CHGNet 0.3.0 (machine-learned potential) predicts that TiGeSi (No. 22) (+1.5% [100] uniaxial strain) has a cell volume per atom of 15.3 Å³ per atom.
As measured, unstrained MnS (F-43m) has a volume of 21.95 Å³/atom (diffraction). PBE predicts that MnS (No. 119) (-2% biaxial strain parallel to (001)) has a cell volume per atom of 20.4 Å³ per atom.
SevenNet-0+D3(BJ) (machine-learned potential) predicts that ordered WS1.5Se0.5 (No. 164) (+1.2% biaxial strain parallel to (0001)) has a cell volume per atom of 18.5 Å³ per atom.
CHGNet 0.3.0 (machine-learned potential) gives Li2MgMn3O8 (No. 166) (-1.6% biaxial strain parallel to (0001)) a cell volume per atom of 10.1 Å³ per atom.
PET-MAD-S 1.6+D3(BJ) (machine-learned potential) predicts that ordered AgInSe0.5Te1.5 (No. 5) (-1.2% biaxial strain parallel to (001)) has a cell volume per atom of 31.6 Å³ per atom.
When unstrained SiC (R3m) is measured, the volume is 10.34 Å³/atom (diffraction). EDIP (force field) gives SiC (No. 156) (+0.75% biaxial strain parallel to (0001)) a cell volume per atom of 10.5 Å³ per atom.
r2SCAN+D3(BJ) predicts that ordered PtSSe0.5Te0.5 (No. 12) (-0.5% [010] uniaxial strain) has a cell volume per atom of 21.8 Å³ per atom.
PBE predicts that RuCuAl12 (Amm2) (at 5 GPa) has a cell volume per atom of 15.2 Å³ per atom.
PBEsol predicts that ordered CdS0.5Se0.5 (No. 123) has a cell volume per atom of 21.3 Å³ per atom.
PBE predicts that ordered Sc0.5In0.5N (No. 166) (-3% [0001] uniaxial strain) has a cell volume per atom of 12.1 Å³ per atom.
rigid-ion Morse (force field) gives ordered Ba0.5Sr0.5TiO3 (No. 38) (+1.5% biaxial strain parallel to (001)) (remark: doubtful) a cell volume per atom of 12.7 Å³ per atom.
PBE gives ZrNb7N8 (No. 12) a cell volume per atom of 11.0 Å³ per atom.